Calculated properties

Cs₂HgPtF₆ (space group #225) by r²SCAN => net magnetic moment 0.0 μB per atom
PdSeS (space group #4) by r2SCAN+rVV10 => density 5.85 g/cm³, energy above competing phases 17 meV/atom, cohesive energy 3.72 eV/atom
ThAsTe (space group #129), without spin polarization by r2SCAN+rVV10 => calculated band gap 0.0 eV
Bi2InO3I3 (space group Pmmn) by HSE06 => calculated band gap 2.0 eV
Sr₃V₂H₂O₅ (space group #71) by r²SCAN => net magnetic moment 0.0 μB per atom
LiLuO2 (space group Pnma) by HSE06 => calculated least direct gap 6.14 eV, density 7.56 g/cm³
Fr₂KMnO₄ (space group #11) by r2SCAN+U => density 5.65 g/cm³, energy above competing phases -15 meV/atom
CsNbMoO₆ (space group #46) by an optimally tuned hybrid with spin-orbit coupling => calculated band gap 4.4 eV
MgVO₃ (space group #161) by r²SCAN => volume 10 Å³ per atom [expt.: MgVO3 (Cmmm): volume = 13.88 Å³/atom (diffraction)]
K₂TiTeS₂ (space group #63) by HSEsol => net magnetic moment 0.0 μB per atom
TaWS₄ (space group #6) by r2SCAN+rVV10 => volume 19 Å³ per atom
CNCl (space group #59) by r2SCAN+D4 => volume 20 Å³ per atom [expt.: volume = 21.63 Å³/atom (diffraction)]
BaCoOS (space group #63) by r2SCAN linear response => magnon bandwidth by linear response 81 meV, Curie-Weiss temperature by linear response -430 K, magnon speed by linear response 33.4 km/s
Cs₂NaAlF₆ (space group #187) by r²SCAN => volume 17 Å³ per atom [expt.: Cs2NaAlF6 (R-3m): volume = 16.46 Å³/atom (diffraction)]
Lu(OH)F₂ (space group #62) by r²SCAN => volume 10 Å³ per atom
LiHgPO4 (space group P-421m) by r2SCAN+rVV10 => formation energy -2.0 eV per atom
Na₅OsO₆ (space group #12) by r2SCAN+rVV10 => formation energy -1.6 eV per atom
Cs₂AcBr₅ (space group #11) by r2SCAN+rVV10 => net magnetic moment 0.0 μB per atom
MgCdTe2 (space group R3m) by r2SCAN+rVV10 => formation energy -0.8 eV per atom
TaI₃Br (space group #2) by HSE06 => calculated band gap 1.6 eV
MgPdTe (space group #216) by r2SCAN+rVV10 => density 6.75 g/cm³, cohesive energy 3.66 eV/atom, states at Fermi level 0.03 per eV per atom
SmHoIn₂O₆ (space group #38), gap: HSE06, wavelength: 589, thickness: 500 by an independent-particle absorption spectrum (PBE, shifted to HSE06's gap) (remark: 4f levels left out) => calculated height of the onset of absorption above the band gap 0.18 eV, spread of the onset of absorption between polarisations 0.60 eV, absorption coefficient at 589 nm 0.00 per μm, limiting solar efficiency of a film 500 nm thick 0.0 %, refractive index at 589 nm 2.12, birefringence at 589 nm 0.090
Rb₂ZrF₆ (space group #164) by r2SCAN0 => formation energy -3.8 eV per atom
Cs2TlCoF6 (space group Fm-3m) by r2SCAN+U => density 5.55 g/cm³
CoFeSiO₄ (space group #36) by r2SCAN+U => net magnetic moment 0.0 μB per atom
palmierite-type Ba₃(PO₄)₂ by r²SCAN => density 5.22 g/cm³, energy above competing phases -157 meV/atom, cohesive energy 5.89 eV/atom [expt.: density = 5.25 g/cm³]
Li₂AgSb (space group #216) by r²SCAN => net magnetic moment 0.0 μB per atom
Cu₃ScO₆ (space group #166) by r²SCAN => density 3.79 g/cm³, cohesive energy 4.48 eV/atom
DyYFe₂O₆ (space group #26) by r2SCAN+U => shear modulus 91 GPa, Young's modulus 237 GPa
Fe₂BrF₅ (space group #65) by r2SCAN+rVV10 => net magnetic moment 0.0 μB per atom
Eu₂MoO₆ (space group #121) by PBEsol => PBEsol gap of the bands other than f, at the valence in the Hubbard-I limit 3.6 eV
Zr3In (space group Pm-3m) by r²SCAN => density 7.25 g/cm³, energy above competing phases -43 meV/atom, cohesive energy 5.17 eV/atom, states at Fermi level 0.70 per eV per atom